{"compound": "MnAl5", "space_group": "P21/m", "system": "neutral Al interstitial, 36-atom cell", "method": "MS-PBEl", "mean density of states in a window of roughly ±0.4 eV centred on EF [states/eV per atom]": 0.412}
{"compound": "CdBeSe2", "space_group": "I-42d", "method": "PET-OMat-S (machine-learned potential)", "formation energy [eV atom⁻¹]": -0.7}
{"compound": "IrNaRb2Cl6", "space_group": "I4/m", "system": "v(Cl) (q = 0) center (6-fold site), 30-atom supercell", "method": "r2SCAN meta-GGA", "calculated maximum gap around the Fermi energy [eV]": 1.251, "calculated HOMO-LUMO gap [eV]": 1.251}
{"compound": "AlCu2Pt", "space_group": "F-43m", "method": "r2SCAN+SOC", "remark": "doubtful: it includes the strain energy of another functional's geometry", "formation energy [eV atom⁻¹]": -0.5}
{"compound": "Y8InSe4", "space_group": "I4/m", "method": "HISS", "calculated energy gap [eV]": 0.0}
{"compound": "geikielite (TiMgO3)", "space_group": "R-3", "system": "Ir(Ti) center, on 1 of 8 sublattice sites", "method": "r2SCAN meta-GGA", "remark": "doubtful", "substitution energy E_sub [eV]": 8.6}
{"compound": "ZnNi4O8", "space_group": "R-3m", "system": "Co(Ni) center (site 1 of 2), on 1 of 8 sublattice sites", "method": "r2SCAN+rVV10", "remark": "not the ground state; doubtful", "substitution energy E_sub [eV]": 0.1}
{"compound": "InCu2Ag2", "space_group": "R-3m", "method": "PET-OMat-S (machine-learned potential)", "single-crystal elastic constant C44 [GPa]": 21.41, "Poisson's ratio (Hill)": 0.376, "longitudinal sound speed in the polycrystalline material [km s⁻¹]": 3.510, "aggregate shear-wave velocity VS [km s⁻¹]": 1.565, "Debye temperature (elastic) [K]": 204.8}
{"compound": "MgLaCuZn", "space_group": "F-43m", "system": "neutral Cu-on-Mg antisite, 32-atom cell, from the pure elements", "method": "DFT (PBEsol)", "formation enthalpy [eV]": 1.1}
{"compound": "FeSi2", "space_group": "Cmce", "method": "HSE06 hybrid DFT", "calculated maximum gap around the Fermi energy [eV]": 1.664, "calculated HOMO-LUMO gap [eV]": 1.664, "experimental value": "band gap = 0.88 eV (thermal gap, extrapolated to 0 K, intrinsic resistivity)"}
{"compound": "B5N3As2", "space_group": "Cm", "system": "Sb(As) center (site 1 of 2), on 1 of 6 sublattice sites", "method": "PET-OMat-S (machine-learned potential)", "substitution energy E_sub [eV]": 2.8}
{"compound": "ZnAg4Sc5 (110)", "space_group": "P4/mmm", "system": "7.2 Å thick film", "method": "HISS", "vacuum work function [eV]": 3.7}
{"compound": "Sc3GeTe2 (010)", "space_group": "C2/c", "system": "6.0 Å thick film", "method": "PET-OMat-S (machine-learned potential)", "γ_surf [J m-2]": 1.2}
{"compound": "CuPdV3 (110)", "space_group": "I4mm", "system": "8.5 Å thick film", "method": "optPBE-vdW", "remark": "doubtful: it includes the strain energy of another functional's geometry", "γ_surf [J m-2]": 2.1}
{"compound": "Ag5Al7", "space_group": "P2/m", "system": "Si substituting for Al (next to 7 Ag and 5 Al), 1 in 14", "method": "HSE06 hybrid DFT", "mean density of states in a window of roughly ±0.4 eV centred on EF [states/eV per atom]": 0.281}
{"compound": "Ga2Ag5Ba (010)", "space_group": "Immm", "system": "7.5 Å thick film", "method": "DFT (PBEsol)", "vacuum work function [eV]": 3.7}
{"compound": "roquesite (InCuS2)", "method": "r2SCAN meta-GGA", "single-crystal elastic constant C44 [GPa]": 39.76, "Poisson's ratio (Hill)": 0.335, "longitudinal sound speed in the polycrystalline material [km s⁻¹]": 4.813, "aggregate shear-wave velocity VS [km s⁻¹]": 2.396, "Debye temperature (elastic) [K]": 289.1, "experimental value": "Debye temperature = 273 K (chalcopyrite, low-temperature limit, T to 0 K)"}
{"compound": "Nb8AsP7", "space_group": "Amm2", "system": "Bi(P) center (site 3 of 5), on 1 of 14 sublattice sites", "method": "HSE06 hybrid DFT", "mean density of states in a window of roughly ±0.4 eV centred on EF [states/eV per atom]": 0.171}
{"compound": "CuInO3", "space_group": "R3m", "system": "Cl substituting for O (site 3 of 3), 1 in 21", "method": "HSE06 hybrid DFT", "remark": "doubtful: it includes the strain energy of another functional's geometry", "substitution energy E_sub [eV]": 1.3}
{"compound": "Cu5Co2", "space_group": "C2/m", "method": "HSE12s", "mean density of states in a window of roughly ±0.2 eV centred on EF [states/eV per atom]": 0.243, "spin polarisation near the Fermi level [%]": -11.56, "largest local magnetic moment (spin contribution) [μ_B]": 2.018}
{"compound": "Hf2STe3", "space_group": "C2/m", "system": "v(Hf) (q = 0) center (8-fold site), 36-atom supercell", "method": "r2SCAN+rVV10", "mean density of states in a window of roughly ±0.4 eV centred on EF [states/eV per atom]": 0.278}
{"compound": "Ga2Al3As4Sb", "space_group": "Imm2", "system": "neutral Al vacancy (site 3 of 3), 30-atom cell, from the pure elements", "method": "PET-OMat-S+D3(BJ) (machine-learned potential)", "formation enthalpy [eV]": 3.6}
{"compound": "Ge4TeSe3", "space_group": "Pm-3m", "method": "DFT-LDA", "remark": "doubtful: the cell and its end members may not have kept one structure", "formation energy referenced to the Fm-3m phases of GeTe and GeSe [meV atom⁻¹]": 24.99}
{"compound": "Al5Cu2Ni3 (100)", "space_group": "Cmmm", "system": "4.1 Å thick film", "method": "r2SCAN meta-GGA", "vacuum work function [eV]": 4.7}
{"compound": "Mn3Fe3Pt2Ni2", "space_group": "P4mm", "system": "Al substituting for Fe (next to 8 Fe and 4 Mn), 8.33% Al", "method": "r2SCAN meta-GGA", "mean density of states in a window of roughly ±0.4 eV centred on EF [states/eV per atom]": 0.569, "spin polarisation near the Fermi level [%]": -28.74, "total magnetic moment per cell [μ_B]": 83.44, "largest local magnetic moment (spin contribution) [μ_B]": 3.830}
{"compound": "Ag3PS4", "space_group": "Pmn21", "method": "HSE06 hybrid DFT", "calculated maximum gap around the Fermi energy [eV]": 2.207, "calculated HOMO-LUMO gap [eV]": 2.207, "experimental value": "band gap = 2.43 eV (powder, diffuse reflectance)"}
{"compound": "Al7Cr", "space_group": "Fm-3m", "method": "DFT (PBEsol)", "mean density of states in a window of roughly ±0.4 eV centred on EF [states/eV per atom]": 0.515, "spin polarisation near the Fermi level [%]": -2.60, "largest local magnetic moment (spin contribution) [μ_B]": 2.750}
{"compound": "AuAs2OF11", "space_group": "P1", "system": "close pair", "method": "r2SCAN+D3(BJ)", "mean density of states in a window of roughly ±0.4 eV centred on EF [states/eV per atom]": 0.026, "defect–defect interaction energy (negative if attractive) [eV]": 0.620}
{"compound": "rhombohedral Al4C3", "space_group": "R-3m", "system": "W substituting for Al (4-fold site), 1 in 28", "method": "r2SCAN meta-GGA", "total magnetic moment per cell [μ_B]": 1, "largest local magnetic moment (spin contribution) [μ_B]": 0.456}
{"compound": "MgIr3", "space_group": "I4/mmm", "system": "neutral Ir vacancy (site 1 of 2), 32-atom cell", "method": "DFT (PBEsol)", "mean density of states in a window of roughly ±0.4 eV centred on EF [states/eV per atom]": 0.774}
{"compound": "TiNbCAs", "space_group": "P-3m1", "system": "(11-20) surface, 8.1 Å film", "method": "DFT (PBEsol)", "vacuum work function [eV]": 4.1}
{"compound": "In3Al2P5", "space_group": "C2/m", "system": "(010) surface, 3.7 Å film", "method": "HSE12+SOC", "remark": "doubtful: this k-mesh is coarse for a metal", "electron affinity χ [eV]": 4.4}